Calculated properties

cubic MoCoSi (F-43m, #216), (001)-plane biaxial strain: -3%
functional: GGA-PBEsol
mass per unit volume: 7.559 g/cm3
average nearest-neighbor distance: 2.357 Å
d_min(Co–first shell): 2.357 Å
maximum first-shell bond length around cobalt: 2.357 Å
strain along the (001) plane normal: 3.259 %

B3 LiCl
functional: r²SCAN+D3(BJ)
mass per unit volume: 1.785 g/cm3
lattice parameter along the a axis: 5.403 Å
experiment: LiCl (rock-salt, Fm-3m): density = 2.068 g/cm³ (298 K)

MgCuSbBr (P4/mmm)
functional: GGA-PBE
mass per unit volume: 5.129 g/cm3
average nearest-neighbor distance: 2.676 Å
lattice parameter along the a axis: 4.185 Å
c-axis length: 5.352 Å
average Sb-site bond length (6 nearest neighbors): 2.865 Å

orthorhombic InB2Sb3 (Imm2, #44)
functional: r²SCAN
mass per unit volume: 6.075 g/cm3
average nearest-neighbor distance: 2.378 Å
lattice parameter along the a axis: 3.950 Å
cell length b: 12.02 Å
c-axis length: 5.778 Å
average B-site bond length (4 nearest neighbors): 2.333 Å

trigonal Cd4SSeTe2 (P3m1, #156), P3m1 ordering, 10% unlike pairs
functional: GGA-PBE
mass per unit volume: 5.299 g/cm3
average nearest-neighbor distance: 2.707 Å
lattice parameter along the a axis: 4.489 Å
c-axis length: 29.30 Å

monoclinic In2BAlSbAs3 (Cm, #8)
functional: GGA-PBEsol
mass per unit volume: 5.248 g/cm3
average nearest-neighbor distance: 2.365 Å
lattice parameter along the a axis: 13.83 Å
cell length b: 4.034 Å
c-axis length: 7.062 Å
∠(a, c) of the conventional cell: 99.50 °

rhombohedral InAlSe3 (R32, #155)
functional: GGA-PBE
mass per unit volume: 5.276 g/cm3
average nearest-neighbor distance: 2.623 Å
lattice parameter along the a axis: 6.756 Å
c-axis length: 18.09 Å
mean radius of the first coordination shell around the selenium site: 2.643 Å

L12 LaTl3 (Pm-3m)
functional: GGA-PBE
mass per unit volume: 10.60 g/cm3
average nearest-neighbor distance: 3.466 Å
lattice parameter along the a axis: 4.902 Å
average Tl-site bond length (12 nearest neighbors): 3.466 Å
experiment: a = 4.806 Å (experimental value quoted from Gambino et al. 1968)

monoclinic Li2FeS3 (Cm, #8)
functional: GGA-PBEsol
mass per unit volume: 2.508 g/cm3
average nearest-neighbor distance: 2.215 Å
lattice parameter along the a axis: 6.939 Å
cell length b: 12.13 Å
c-axis length: 5.219 Å
∠(a, c) of the conventional cell: 90.02 °

W2S3Se (P-3m1)
functional: PBE+D3(BJ)
mass per unit volume: 8.344 g/cm3
average nearest-neighbor distance: 2.430 Å
lattice parameter along the a axis: 3.184 Å
c-axis length: 24.61 Å
average W-site bond length (6 nearest neighbors): 2.440 Å

cubic RuSi2 (Fm-3m, #225)
functional: LDA
mass per unit volume: 5.916 g/cm3
average nearest-neighbor distance: 2.429 Å
lattice parameter along the a axis: 5.610 Å
average Ru-site bond length (8 nearest neighbors): 2.429 Å

tetragonal TiMoRu3Co3 (P4mm, #99)
functional: r²SCAN
mass per unit volume: 10.21 g/cm3
average nearest-neighbor distance: 2.555 Å
lattice parameter along the a axis: 3.700 Å
c-axis length: 7.412 Å
average Co-site bond length (12 nearest neighbors): 2.575 Å